Q: What does PET-OMAD-S (machine-learned potential) give for Ba2Sr2Zn4Si3Ge [I4mm]?
A: The bulk modulus is 39 GPa.

Q: What does r2SCAN+D3(BJ)+SOC give for Cs2NaRhCl6 [P-3m1]?
A: The volume is 28.2 Å3/atom.

Task: estimate the HSE result for ZnGeN2 [I-42d].
Answer: electron effective mass 0.21 m0

Task: estimate the HSE result for awaruite (Ni3Fe).
Answer: volume 11.3 Å3/atom
In experiments on it, the volume is 11.14 Å³/atom (diffraction).

Q: What does r2SCAN+D3(BJ)-ATM give for ZrTiBr8 [P2, no. 3]?
A: The formation energy from the elements is -1.69 eV atom⁻¹.

Task: estimate the SCAN+rVV10 result for ZrSn2S5Se [P3m1] (+1.6% biaxial strain in the (0001) plane).
Answer: mean biaxial stress (tension positive) 2.388 GPa

Q: What does GGA-PBEsol give for Sn4SSe2Te [P2/m, no. 10] (cell parameters taken from Pb4SSe2Te)?
A: The minimum optical phonon frequency ω_min at the Γ point (imaginary modes negative) is -89.47 cm-1.

Task: estimate the GGA-PBEsol result for FeCo2Mg4 [I4/mmm].
Answer: speed of sound (shear waves, polycrystal) 2.735 km s⁻¹ and Debye temperature derived from elastic moduli 361.5 K

Q: What does HISS give for Be2CuAlTe4 [I-42m, no. 121] (P = 1.5 GPa)?
A: The calculated E_gap is 2.62 eV.

Task: estimate the GGA-PBEsol result for Li6Cl2I3Br [P1, no. 1].
Answer: ⟨ε∞⟩ 3.056 and long-wavelength refractive index n∞ averaged over polarisation directions 1.748

Q: What does PET-MAD-S 1.6 (machine-learned potential) give for Sn2GeSi5 [Pm, no. 6]?
A: The bulk modulus is 68 GPa.

Task: estimate the MACE-MPA-0 (machine-learned potential) result for CdB2ZrS3O3 [P1, no. 1].
Answer: formation energy from the elements -1.64 eV atom⁻¹

Task: estimate the HSE result for Co2ZrGe2 [I4/mmm].
Answer: minimum optical phonon frequency ω_min at the Γ point (imaginary modes negative) 144.0 cm-1

Q: What does r2SCAN+rVV10 give for PtNi [R-3m, no. 166]?
A: The DOS near EF (about ±0.2 eV) is 0.614 states/eV per atom, the ⟨vF⟩ is 5.558 10⁵ m/s, the spin polarisation of the electronic states near the Fermi level is -42.51 % and the maximum local spin moment is 0.977 Bohr magnetons.
Experimentally, Ni0.5Pt0.5 (alloy, Fm-3m) has an ordered moment of 0.28 μB (for Ni, magnetic diffuse neutron scattering).

Q: What does r2SCAN+D3(BJ)-ATM give for Ba2CdGa2O6 [C2/m, no. 12]?
A: The volume is 16.0 Å3/atom.

Q: What does HSE give for Ti3In [I4/mmm] (remark: doubtful: it includes the strain energy of another functional's geometry)?
A: The total energy with respect to the Pm-3m structure is -36.10 meV per atom.

Q: What does DFT-LDA give for Cs2SbOF5 [I4mm, no. 107] (remark: doubtful)?
A: The orientationally averaged effective hole mass (harmonic average) is 2.556 m0.

Q: What does GGA-PBEsol give for In2Ga3As5 [I-4m2, no. 119] (remark: without LO-TO splitting)?
A: The highest phonon wavenumber at q = 0 (without LO–TO splitting) is 260 cm-1.
In experiments on In0.4Ga0.6As (alloy, F-43m), the highest zone-centre phonon is 260 cm⁻¹ (far-infrared reflectivity).

Q: What does HSE12 give for NiPt2Co [P4/mmm, no. 123]?
A: The calculated E_gap is 0.00 eV.

Task: estimate the HISS result for Ti2Rh4SiGe [Cmmm, no. 65] (under biaxial strain of -0.75% in the (001) plane).
Answer: minimum optical phonon frequency ω_min at the Γ point (imaginary modes negative) 42.88 cm-1

Task: estimate the SevenNet-l3i5 (machine-learned potential) result for FeNiP [P-62m, no. 189] (shear strain of +5.4% between the [11-20] and [0001] directions).
Answer: E_strain 7.125 meV per atom and shear stress 3.909 GPa

Q: What does r²SCAN give for NiMo3Se8 [R-3, no. 148] (remark: doubtful)?
A: The volume is 20.0 Å3/atom.

Q: What does r²SCAN give for Cd2Zn3O5 [R3m, no. 160]?
A: The density ρ is 6.186 g/cm³, the mean nearest-neighbour distance is 2.018 Å, the lattice constant a is 3.335 Å, the unit-cell parameter c is 41.89 Å and the average O-site bond length (4 nearest neighbors) is 2.065 Å.

Q: What does HSE give for HfMo3Ga2C2 [P3m1, no. 156]?
A: The calculated E_gap is 0.00 eV.